First-principles data

According to DFT-r2SCAN, orthorhombic cobalt tellurite (Pnma) has a magnetic moment of 0.60 μB/atom.

At the DFT-PBE level, tetragonal As1 In5 P4 (I-4) (at 4 GPa) shows a lattice constant a of 9.285 Å, a lattice constant c of 5.873 Å, a density of 5.069 g/cm³, a mean distance to the nearest neighbour of 2.534 Å, a shortest distance from In to its first shell of neighbours of 2.526 Å and a longest distance from In to its first shell of neighbours of 2.604 Å.

At the MS2 level, orthorhombic Ir1 Mo1 O5 (Pmma) (remark: doubtful: it includes the strain energy of another functional's geometry) shows a formation energy of -1.35 eV/atom.

At the DFT-PBEsol level, Mg2SSe (R3m) shows a static dielectric constant of 7.0.

According to DFT-PBE, 2H-aluminum phosphide has a shear modulus (Hill average) of 45.70 GPa, a Young's modulus (Hill average) of 115.7 GPa, an elastic constant C11 of 149.5 GPa, an elastic constant C12 of 55.70 GPa and an elastic constant C13 of 40.42 GPa.

At the vdW-DF-cx level, rhombohedral Au1 F2 H2 Sc1 (R3m) (at 1.5 GPa) shows a volume of 12.8 Å³/atom.

At the DFT-HSE06 level, a two-dimensional (2D) nanosheet of S3 Se1 Sn2 shows an ionization potential of 6.77 eV.

According to DFT-PBEsol, AlFeO3 (R3c) (remark: not the ground state) has a magnetic moment of 1.00 μB/atom. In the lab, AlFeO3 (orthorhombic, Pna21) shows a saturation moment per atom of 0.08 μB (powder, approximate, spontaneous magnetization per Fe).

At the WC level, TiMoRu3Ni3 (P4mm) shows a theoretical band gap of 0.00 eV.

According to DFT-PBEsol, tetragonal barium iron molybdate (I4/mmm) has a lattice constant a of 5.691 Å, a lattice constant c of 8.034 Å, a density of 6.669 g/cm³ and a mean distance to the nearest neighbour of 2.138 Å. When it is measured, a = 5.71, c = 8.069 Å (tetragonal double perovskite, 290 K, neutron diffraction).

At the DFT-PBE level, Li2CuClBr2 (P3m1) shows a formation energy of -1.16 eV/atom.

At the PBE0@PBE level, monoclinic Ag1 H4 O4 Sb1 (P2/m) shows a theoretical smallest direct gap of 3.610 eV.

At the DFT-PBEsol level, trigonal Mo1 S4 Se4 W3 (P3m1) (-3% biaxial strain in (0001), no Poisson relaxation) shows an electron effective mass of 0.41 m_e.

According to DFT (LDA), goethite (HFeO2) (Pnma) has a largest spin moment on one atom of 3.836 μB. As measured, it has an ordered moment of 4 μB (α (goethite), for Fe).

At the DFT-PBE level, GdVO4 (I41/amd) (+1% biaxial strain in the (110) plane) shows a volume of 14.2 Å³/atom. Experiment gives unstrained GdVO4 (I41/amd) a volume of 13.86 Å³/atom (293 K, diffraction).

According to DFT (LDA), rhombohedral C1 Cr2 O1 (R-3m) (in the unit cell of V2CO) has a magnetic moment of 0.48 μB/atom.

According to PBE+D3(BJ), trigonal Hf3 S2 Se8 V2 (P3m1) has a lattice constant a of 3.567 Å, a lattice constant c of 29.34 Å, a density of 6.849 g/cm³, a mean distance to the nearest neighbour of 2.563 Å, a shortest distance from V to its first shell of neighbours of 2.401 Å and a longest distance from V to its first shell of neighbours of 2.555 Å.

According to DFT-PBE, Au4Zn (R-3m) (-1.2% biaxial strain in the (0001) plane) has a theoretical band gap of 0.00 eV.

According to MACE-MPA-0+D3(BJ) (machine-learned potential), trigonal La1 O6 Sc2 Y1 (P-3m1) has a lowest optical phonon at the zone centre (negative if imaginary) of 81.82 cm⁻¹.

According to DFT-PBEsol, hexagonal N5 Ta4 W1 (P-6m2) has a density of states within about 0.2 eV of the Fermi level of 0.245 states/eV per atom.

At the SevenNet-l3i5+D3(BJ) (machine-learned potential) level, hexagonal Be2 Cl1 N2 Sc1 (P-6m2) (remark: without LO-TO splitting) shows a highest zone-center phonon of 781 cm-1.

According to SCAN, Sr2HfTiO6 (Pmm2) (+3% biaxial strain in the (001) plane) has a hole mass (harmonic mean over directions) of 1.467 m_e.

According to DFT-PBEsol, HfZrTi2O8 (Amm2) has a lattice constant a of 3.477 Å, a lattice constant b of 6.949 Å, a lattice constant c of 10.27 Å, a density of 6.601 g/cm³ and a mean distance to the nearest neighbour of 1.980 Å.

At the PET-OMAD-S (machine-learned potential) level, hexagonal niobium ditelluride (P6_3/mmc) (remark: doubtful: it includes the strain energy of another functional's geometry) shows an energy relative to the octahedral (1T) structure of -20.97 meV/atom.

According to SevenNet-0 (machine-learned potential), K2NiF4-type Sr2MoO4 has a lowest optical phonon at the zone centre (negative if imaginary) of 71.42 cm⁻¹.

At the AM05 level, BaAlGaO3Br2 (P-62c) shows an electron effective mass of 0.34 m_e.

According to Stillinger-Weber (force field), trigonal Se1 Te1 Zn2 (P3m1) (sheared by +4.5% between the [11-20] and [1-100] axes) has a lowest optical phonon at the zone centre (negative if imaginary) of 75.06 cm⁻¹.

At the DFT-r2SCAN level, orthorhombic Cu1 Mg2 (Fddd) ([010] axis strained uniaxially by +2%) shows a density of states within about 0.4 eV of the Fermi level of 0.321 states/eV per atom, an energy relative to the unstrained cell of 2.056 meV/atom and a uniaxial stress, positive in tension of 1.971 GPa.

At the DFT (LDA) level, orthorhombic In3 Sn2 (Fmmm) ((001) plane strained biaxially by +1.6%) shows a density of states within about 0.2 eV of the Fermi level of 0.496 states/eV per atom and a mean in-plane stress, positive in tension of 0.440 GPa.

At the SevenNet-0 (machine-learned potential) level, Ba2SnTiO6 (P4/mmm) (+1.5% biaxial strain in the (110) plane) shows an energy relative to the unstrained cell of 5.422 meV/atom and a mean in-plane stress, positive in tension of 4.049 GPa.

According to mBJ, monoclinic Ge1 O6 Zr2 (C2) ([001] axis strained uniaxially by +1.5%) has an electron effective mass of 2.01 m_e.

According to DFT-PBE, trigonal As1 In2 Sb1 (P3m1) ([0001] axis strained uniaxially by -1.5%) has an energy relative to the unstrained cell of 2.064 meV/atom and a uniaxial stress, positive in tension of -1.179 GPa.